When TiAl2 (Cmmm, #65) is calculated with mBEEF, the volume is 15.6 Å3/atom. In experiments on TiAl2 (Cmmm), the volume is 16.09 Å³/atom (diffraction).
We ran r2SCAN+SOC on Mo3N (P-6m2, #187) and found that its volume is 13.1 Å3/atom.
We ran PET-OMat-S (machine-learned potential) on KMgCuSe2 (P2/c) (at 2 GPa) and found that its volume is 24.5 Å3/atom.
When Ga4AlN2As3 (R3m) (+0.5% biaxial strain in the (0001) plane) is calculated with r2SCAN, the volume is 18.0 Å3/atom.
When ordered Ga0.5Al0.5P0.5Sb0.5 (P-4m2, #115) is calculated with PBEsol, the volume is 24.3 Å3/atom.
We ran r2SCAN+rVV10 on NbVMn2 (Fm-3m, #225) and found that its volume is 12.9 Å3/atom.
We ran HSE06 on YScC (P2/m, #10) (ε_[010] = +1.6%, uniaxial) and found that its volume is 20.5 Å3/atom.
We ran PBEsol on LaRh2B2C (I4/mmm, #139) and found that its volume is 12.7 Å3/atom.
When MgAl2GeN4 (I-42m, #121) (-1.5% equibiaxial strain in (100)) is calculated with SevenNet-0 (machine-learned potential), the volume is 11.2 Å3/atom.
When FePTe (P21/c) is calculated with LAK, the volume is 17.4 Å3/atom.
When wurtzite zinc sulfide (P63mc, #186) (-1% equibiaxial strain in (10-10)) is calculated with PET-OMAD-S (machine-learned potential), the volume is 19.0 Å3/atom. In experiments on unstrained ZnS (P63mc), the volume is 19.81 Å³/atom (diffraction).
When strontium titanate (SrTiO3) (R3c, #161) is calculated with rigid-ion Morse (force field) (remark: doubtful), the volume is 12.1 Å3/atom. Measurements on SrTiO3 (Pm-3m) find a volume of 11.91 Å³/atom (diffraction).
When Ti3AuAl2 (P4/mmm, #123) is calculated with r2SCAN+SOC, the volume is 16.2 Å3/atom.
When KHf2N3 (P-3m1, #164) is calculated with vdW-DF-cx, the volume is 13.6 Å3/atom.
When CuZn3 (I4/mmm, #139) is calculated with PET-OMAD-S (machine-learned potential), the volume is 13.0 Å3/atom.
We ran BEEF-vdW on CaLiLuIn (F-43m, #216) and found that its volume is 26.7 Å3/atom.
We ran HISS on silver thiophosphate (Ag3PS4) (Pmn21, #31) and found that its volume is 21.8 Å3/atom. When Ag3PS4 (Pmn21) is measured, the volume is 21.32 Å³/atom (diffraction).
We ran BEEF-vdW on TiRu2RhAl2 (Cmmm, #65) and found that its volume is 14.0 Å3/atom.
When InAu2Bi (Pm, #6) is calculated with MS1, the volume is 22.3 Å3/atom.
When ordered Cs0.8Li0.2I (R-3m, #166) is calculated with r2SCAN, the volume is 51.8 Å3/atom.
We ran SevenNet-l3i5 (machine-learned potential) on ordered Cr2Al0.5In0.5B2 (C2/m, #12) and found that its volume is 10.3 Å3/atom.
We ran HSE06 on Sr2Cr3As2O2 (I-4m2, #119) (at a pressure of 12 GPa) and found that its volume is 15.1 Å3/atom.
We ran revTPSS on TiNbWAl (P4mm, #99) (at a pressure of 2.5 GPa) and found that its volume is 16.0 Å3/atom.
We ran r2SCAN on Ti4IrAg (P4/mmm, #123) (at a pressure of 4 GPa) and found that its volume is 15.9 Å3/atom.